{"compound": "Fe2Al", "space_group": "I41/amd", "method": "GGA-PBEsol", "remark": "doubtful: the cell is unstable against strain in DFT", "second-order elastic constant C11 [GPa]": 165.0, "second-order elastic constant C12 [GPa]": 187.5, "second-order elastic constant C13 [GPa]": 149.7, "second-order elastic constant C33 [GPa]": 215.8, "second-order elastic constant C44 [GPa]": 118.7}
{"compound": "monoclinic AgFeS₂O₈", "space_group": "C2/m", "system": "Mn atom occupying a Fe lattice site (Mn_Fe), substituted fraction x = 1/4", "method": "r²SCAN", "remark": "not the ground state", "cell length a [Å]": 8.020, "lattice constant b [Å]": 5.231, "lattice parameter c [Å]": 7.264, "average distance from the impurity site to the 6 nearest atoms [Å]": 2.014, "relative change in mean atomic volume [%]": -0.411}
{"compound": "trigonal Zr₃S₅Te", "space_group": "P31m", "method": "HSE06+D3", "average volume per atom [Å^3/atom]": 25.2}
{"compound": "cubic Sc₄C₃", "space_group": "I4̄3d", "method": "r²SCAN", "average volume per atom [Å^3/atom]": 13.3}
{"compound": "hexagonal Mn₆Ge₂P", "space_group": "P6̄2m", "method": "MACE-MPA-0 (machine-learned potential)", "wavenumber of the lowest-lying optical phonon at the Brillouin zone centre (negative if imaginary) [cm^-1]": 116.2}
{"compound": "hexagonal KPuCO₅", "space_group": "P6₃/mmc", "system": "neutral K vacancy defect (v_K), calculated in a cell of 48 atoms", "method": "GGA-PBEsol", "computed widest band gap in the vicinity of the Fermi level [eV]": 0.681, "computed HOMO-LUMO gap [eV]": 0.000}
{"compound": "tetragonal HfZr₄Zn", "space_group": "P4/mmm", "system": "(110) face, 4.4 Å thick", "method": "r²SCAN", "surface energy [J/m^2]": 1.54}
{"compound": "tetragonal Mg₂CuGaSe₄", "space_group": "I4̄2m", "system": "I atom occupying a Se lattice site (I_Se), substituted fraction x = 1/20", "method": "HSE06", "computed widest band gap in the vicinity of the Fermi level [eV]": 1.483, "computed HOMO-LUMO gap [eV]": 0.278, "total spin magnetic moment of the cell [Bohr magnetons]": 1, "largest on-site spin moment [Bohr magnetons]": 0.258}
{"compound": "trigonal In₂Al₆AsSb₇", "space_group": "P3m1", "system": "Ge atom occupying an In lattice site (Ge_In) (next to 3 As and 1 Sb), substituted fraction x = 1/6", "method": "HSE06", "remark": "doubtful: it includes the strain energy of another functional's geometry", "substitution energy [eV]": 1.54}
{"compound": "WRu2Ir", "space_group": "Cmcm", "method": "MACE-MPA-0 (machine-learned potential)", "average volume per atom [Å^3/atom]": 14.6}
{"compound": "trigonal VCo₂NiSi₅", "space_group": "P3m1", "system": "(112̄0) face, 7.5 Å thick", "method": "r2SCAN+rVV10", "surface energy [J/m^2]": 2.33}
{"compound": "tetragonal Ba₂AuIn₄Ge₃", "space_group": "P4̄m2", "system": "neutral antisite In on the Ba sublattice (In_Ba), 30-atom supercell, referenced to the pure elements", "method": "HSE06", "remark": "doubtful: it includes the strain energy of another functional's geometry", "formation energy [eV]": 2.43}
{"compound": "orthorhombic SnTeS₄", "space_group": "Pmn2₁", "system": "Bi atom occupying a Te lattice site (Bi_Te), substituted fraction x = 1/4", "method": "r2SCAN+D3(BJ)-ATM", "remark": "doubtful: the moment doesn't fit the electron count, so bands are partly filled on this k-mesh", "total spin magnetic moment of the cell [Bohr magnetons]": 0.532, "largest on-site spin moment [Bohr magnetons]": 0.074}
{"compound": "orthorhombic ZrNiInSe₃", "space_group": "Cmcm", "system": "Co atom occupying a Ni lattice site (Co_Ni), substituted fraction x = 1/6", "method": "r²SCAN", "remark": "doubtful: the cells may differ in a second way, such as a distortion that only some of them made, so their differences needn't come from the stated change", "cell length a [Å]": 3.768, "lattice constant b [Å]": 14.47, "lattice parameter c [Å]": 10.12, "relative change in mean atomic volume [%]": 3.157}
{"compound": "Sc2InN3", "space_group": "C2/c", "system": "neutral Sc vacancy (site 1 of 2), 36-atom cell, from the pure elements", "method": "PET-OMat-S (machine-learned potential)", "formation energy [eV]": 8.69}
{"compound": "Ti4Cu3O12", "space_group": "Im-3", "system": "neutral Cu vacancy, 38-atom cell, from the pure elements", "method": "GGA-PBEsol", "formation energy [eV]": 2.95}
{"compound": "trigonal ZrTa₂SiC₄", "space_group": "P3m1", "system": "Hf atom occupying a Zr lattice site (Hf_Zr), substituted fraction x = 1/4", "method": "GGA-PBEsol", "density of states N(E) averaged over approximately E_F ± 0.4 eV [states/eV per atom]": 0.439}
{"compound": "hexagonal ZnTe", "space_group": "P6₄22", "system": "(112̄0) face, 7.1 Å thick", "experimental value": "bulk ZnTe (F-43m): band gap = 2.39 eV (2 K)", "method": "r²SCAN", "computed direct band gap [eV]": 0.888}
{"compound": "hexagonal YAuSi", "space_group": "P6̄2m", "system": "(101̄0) face, 18.0 Å thick", "method": "TM", "density of states N(E) averaged over approximately E_F ± 0.2 eV [states/eV per atom]": 0.287}
{"compound": "triclinic Ta₂Mo₉", "space_group": "P1̄", "method": "PET-MAD-S 1.6 (machine-learned potential)", "wavenumber of the lowest-lying optical phonon at the Brillouin zone centre (negative if imaginary) [cm^-1]": 95.83}
{"compound": "orthorhombic RhPt₂B", "space_group": "Pmmn", "system": "(100) face, 5.6 Å thick", "method": "SG4", "computed energy gap [eV]": 0.00}
{"compound": "hexagonal BaPd₃Ga₂", "space_group": "P6/mmm", "system": "neutral Ba vacancy defect (v_Ba), calculated in a cell of 36 atoms", "method": "HISS", "density of states N(E) averaged over approximately E_F ± 0.4 eV [states/eV per atom]": 0.236}
{"compound": "MgSc3Au2", "space_group": "Pmc21", "system": "Pb substituting for Mg, 1 in 4", "method": "HSE06", "density of states N(E) averaged over approximately E_F ± 0.4 eV [states/eV per atom]": 0.428}
{"compound": "orthorhombic La₅Si₂Sb", "space_group": "Fmmm", "system": "neutral Sb vacancy defect (v_Sb), calculated in a cell of 32 atoms", "method": "r²SCAN", "remark": "doubtful: the cells may differ in a second way, such as a distortion that only some of them made, so their differences needn't come from the stated change", "density of states N(E) averaged over approximately E_F ± 0.4 eV [states/eV per atom]": 1.132}